First-principles data

C6Sr2Th (P2_1/c)
functional: r2SCAN+rVV10
computed bandgap energy: 0.00 eV

beryllium molybdate (I-4)
functional: DD-r2SCANH with spin-orbit coupling
computed bandgap energy: 7.89 eV

MgBe2O3 (Cmc21)
functional: hybrid DFT (HSE06)
computed bandgap energy: 7.21 eV

CeTaC2 (Pnma)
functional: DFT (PBEsol)
computed bandgap energy: 0.00 eV

Li2PbZn3Cl12 (P21/c)
functional: hybrid DFT (HSE06)
computed bandgap energy: 2.35 eV

K2MgCl4 (I4/mmm)
functional: evGW0
computed bandgap energy: 8.59 eV

Ge2LaNi2 (I4/mmm)
functional: r2SCAN+rVV10
computed bandgap energy: 0.00 eV
experiment: band gap 0 eV (a metal, no gap)

TiOCl2 (Imm2)
functional: DD-r2SCANH
computed bandgap energy: 4.17 eV

Li2O6TeTi (Pnn2)
functional: DFT (r2SCAN)
computed bandgap energy: 3.01 eV
experiment: band gap 3.67 eV

BaO2Ra (R-3m)
functional: hybrid DFT (HSE06)
computed bandgap energy: 3.21 eV

Hg2Pd (P-3m1)
functional: DFT (r2SCAN)
computed bandgap energy: 0.00 eV

KAuH2 (P4/mmm)
functional: hybrid DFT (HSE06)
computed bandgap energy: 1.30 eV

As2BaCaNa2 (P4/nmm)
functional: hybrid DFT (HSE06)
computed bandgap energy: 0.95 eV

AlO2Tl (Pna2_1)
functional: hybrid DFT (HSE06)
computed bandgap energy: 3.62 eV

Ga4Sr (I4/mmm)
functional: DFT (PBE)
computed bandgap energy: 0.00 eV

AgTe2Y (P3m1)
functional: hybrid DFT (HSE06)
computed bandgap energy: 1.74 eV

AlBaPo5ScSr (Cmc2_1)
functional: DFT (r2SCAN)
computed bandgap energy: 1.10 eV

YScAl2O6 (Pmc21)
functional: DFT (r2SCAN)
computed bandgap energy: 4.92 eV

stannite Cu2GeHgS4
functional: DFT (r2SCAN)
computed bandgap energy: 0.26 eV
experiment: Cu2GeHgS4 (high-temperature orthorhombic, Pmn21): band gap 1.6 eV

BPS2Se2 (P-4)
functional: GW (G0W0@r2SCAN)
computed bandgap energy: 2.91 eV

perrhenyl fluoride (Cmc2_1)
functional: hybrid DFT (HSE06)
computed bandgap energy: 3.58 eV

YCuTe2 (P3m1)
functional: hybrid DFT (HSE06)
computed bandgap energy: 1.18 eV
experiment: YCuTe2 (low-temperature trigonal, P-3m1): band gap 0.6 eV (ceramic)

titanium nitride fluoride (I4_1md)
functional: hybrid DFT (HSE06)
computed bandgap energy: 3.04 eV

TlICl (I4/mmm)
functional: r2SCAN+rVV10
computed bandgap energy: 1.77 eV